LuCuBC [P4/nmm, tetragonal] by a learned potential, Reuss's bound at 300 K, on a structure that the potential relaxed and DFT didn't → Reuss-averaged bulk modulus B_R at 300 K (ML potential) 143.7 GPa
CsCaOs4P4 [P4/mmm] by PET-OMAD, Reuss's bound at 300 K (on a structure that the potential relaxed and DFT didn't) → Reuss-averaged bulk modulus B_R at 300 K (ML potential) 62 GPa
TiTa₂Re [Fm-3m, cubic] by PET-OMAD, Reuss's bound at 300 K (on a structure that the potential relaxed and DFT didn't) → Reuss-averaged bulk modulus B_R at 300 K (ML potential) 196 GPa
Y5Ge3 [P63/mcm] by PET-OMAD, Reuss's bound at 300 K, on a structure that the potential relaxed and DFT didn't → Reuss-averaged bulk modulus B_R at 300 K (ML potential) 66.5 GPa
Cu₂HgIn₃ [Pmma, orthorhombic] by a learned potential, Reuss's bound at 300 K, on a structure that the potential relaxed and DFT didn't → Reuss-averaged bulk modulus B_R at 300 K (ML potential) 64.6 GPa
Mo₃Te₂Br₂ [R3, rhombohedral] by a learned potential, Reuss's bound at 300 K, on a structure that the potential relaxed and DFT didn't → Reuss-averaged bulk modulus B_R at 300 K (ML potential) 35.4 GPa
TbTa4C5 [R-3m] by PET-OMat, Reuss's bound at 300 K, on a structure that the potential relaxed and DFT didn't → Reuss-averaged bulk modulus B_R at 300 K (ML potential) 252.2 GPa
W₃Pt [P2₁/m, monoclinic] by a learned potential, Reuss's bound at 300 K, on a structure that the potential relaxed and DFT didn't → Reuss-averaged bulk modulus B_R at 300 K (ML potential) 309 GPa
ErMgGa₃ [Imma, orthorhombic] by a learned potential, Reuss's bound at 300 K, on a structure that the potential relaxed and DFT didn't → Reuss-averaged bulk modulus B_R at 300 K (ML potential) 65.7 GPa
LaZrP₂ [R-3m, rhombohedral] by a learned potential, Reuss's bound at 300 K, on a structure that the potential relaxed and DFT didn't → Reuss-averaged bulk modulus B_R at 300 K (ML potential) 109.7 GPa
MgIrGe [Pnma, orthorhombic] by a learned potential, Reuss's bound at 300 K, on a structure that the potential relaxed and DFT didn't → Reuss-averaged bulk modulus B_R at 300 K (ML potential) 131.7 GPa
theta-TaN [P-6m2] by PET-OMAD, Reuss's bound at 300 K, on a structure that the potential relaxed and DFT didn't → Reuss-averaged bulk modulus B_R at 300 K (ML potential) 303.3 GPa; vs experimental value: bulk modulus = 369 GPa (powder, synchrotron XRD in a diamond anvil cell to 41 GPa)
η-Hf₃N₂ by PET-OMAD, Reuss's bound at 300 K (on a structure that the potential relaxed and DFT didn't) → Reuss-averaged bulk modulus B_R at 300 K (ML potential) 194 GPa
CaPdAs [P-62m] by PET-OMAD, Reuss's bound at 300 K (on a structure that the potential relaxed and DFT didn't) → Reuss-averaged bulk modulus B_R at 300 K (ML potential) 81 GPa
Na₇Pt₃ [P6₃mc, hexagonal] by a learned potential, Reuss's bound at 300 K, on a structure that the potential relaxed and DFT didn't → Reuss-averaged bulk modulus B_R at 300 K (ML potential) 18.7 GPa
LuCo₄B₄ [P4₂/n, tetragonal] by a learned potential, Reuss's bound at 300 K, on a structure that the potential relaxed and DFT didn't → Reuss-averaged bulk modulus B_R at 300 K (ML potential) 211 GPa